- cubic Co2Mo3N in P4_132, no. 213: r²SCAN largest atomic moment 1.65 μB, magnetisation 0.48 T, size of the spin polarisation at Fermi level 53 %, lead of parallel spins over the best other order 24 meV per magnetic atom
- strontium vanadate chlorapatite (V3Sr5O12Cl), (10-12) slab: r²SCAN ionization potential 5.43 eV
- trigonal Bi4GeS7 in P-3m1, no. 164: HSE06+D3 theoretical band gap 1.06 eV
- tetragonal Bi2Ba2CsO7 in I4mm, no. 107: r²SCAN shear modulus 39 GPa, Young's modulus 103 GPa
- Rb3Ga2As2 in Immm, (001) surface: LDA work function 1.72 eV
- triclinic V4O7 in P-1, no. 2: r2SCAN+U volume 10.2 Å³/atom [measured: volume = 9.82 Å³/atom (diffraction)]
- MgMnTe2 in P-4m2: Boltzmann equation in r2SCAN (remark: without scattering by spins) ratio of the best direction's lattice thermal conductivity to the worst's at 300 K by the Boltzmann equation in r2SCAN 1.08, lattice thermal conductivity in its worst direction at 300 K by the Boltzmann equation in r2SCAN 12.20 W/(m K), mean lattice thermal conductivity at 300 K by the Boltzmann equation in r2SCAN 12.51 W/(m K)
- tetragonal Zr3Ba4O10 in I4/mmm, no. 139: G0W0 from r2SCAN (with r2SCAN's spin-orbit coupling added) theoretical excess of the least direct gap over the band gap by G0W0 with spin-orbit coupling 0.21 eV
- aragonite CaCO3 in Pnma: r²SCAN density 2.97 g/cm³, energy above competing phases -221 meV/atom, cohesive energy 6.06 eV/atom [measured: density = 2.95 g/cm³ (aragonite); CaCO3 (R-3c): cohesive energy = 5.916 eV per atom]
- orthorhombic Rh2Sr3 in Cmmm, no. 65: r²SCAN root-mean-square Fermi velocity 3.69 10⁵ m/s, plasma frequency along a 3.02 eV, plasma frequency along b 2.36 eV, plasma frequency along c 2.40 eV
- HoNiCu4 in Cmmm, (001) surface, no spin: r²SCAN surface energy 1.70 J/m2
- tetragonal In4SbSe3 in I4/mmm, no. 139, (100) slab: r2SCAN+rVV10 surface energy 0.43 J/m2
- hexagonal Ga5Zn3Ba4 in P-6m2, no. 187: r²SCAN width of the hyperbolic range of photon energy 0.00 eV, chroma C* 14, lightness L* 72, redness a* 11, yellowness b* 9, least plasma energy over polarisations 0.58 eV
- orthorhombic PdNi2S4 in Imma, no. 74: r2SCAN+rVV10 volume 15.8 Å³/atom
- monoclinic VMn2O5 in C2/c, no. 15: r²SCAN density 4.11 g/cm³, energy above competing phases 29 meV/atom, cohesive energy 5.45 eV/atom
- rhombohedral MgBi2Se4 in R-3m, no. 166: r2SCAN+rVV10 density 6.74 g/cm³, energy above competing phases 12 meV/atom, cohesive energy 3.25 eV/atom
- tetragonal Mn2ErGe2 in I4/mmm, no. 139: r²SCAN formation energy -0.56 eV/atom
- Pd13Te3 in Fd-3m, (100) surface: r²SCAN (remark: perhaps lowered by a distortion) surface energy 1.19 J/m2
- YRh3 in P63/mmc, (10-13) surface: r²SCAN surface energy 2.08 J/m2
- Sn5S4Cl2 in Pma2: r2SCAN+rVV10 volume 28.9 Å³/atom
- hexagonal Ni6TaZr in P-6m2, no. 187: r²SCAN formation energy -0.38 eV/atom
- orthorhombic In4Ag11Mg9 in Cmmm, no. 65: r²SCAN width of the hyperbolic range of photon energy 0.00 eV, chroma C* 0.0, lightness L* 90, redness a* 0.00, yellowness b* 0.0, least plasma energy over polarisations 4.63 eV
- tetragonal AlMg2AgSe4 in I-42m, no. 121: r2SCAN+rVV10 lattice thermal conductivity along a at 300 K by the Boltzmann equation in r2SCAN 2.59 W/(m K), lattice thermal conductivity along b at 300 K by the Boltzmann equation in r2SCAN 2.59 W/(m K), lattice thermal conductivity along c at 300 K by the Boltzmann equation in r2SCAN 2.49 W/(m K), free path beyond which half of the heat is carried at 300 K by the Boltzmann equation in r2SCAN 58.2 nm, mean lattice thermal conductivity with one isotope of each element at 300 K by the Boltzmann equation in r2SCAN 2.59 W/(m K), share of the heat-carrying phonons' scattering that is by four-phonon collisions at 300 K by the Boltzmann equation in r2SCAN 26.0 %
- Ca2Rh3P in R-3m: r²SCAN phonon-limited resistivity at 300 K along the best direction in r2SCAN, with any correction for spin-orbit coupling 34.55 μΩ cm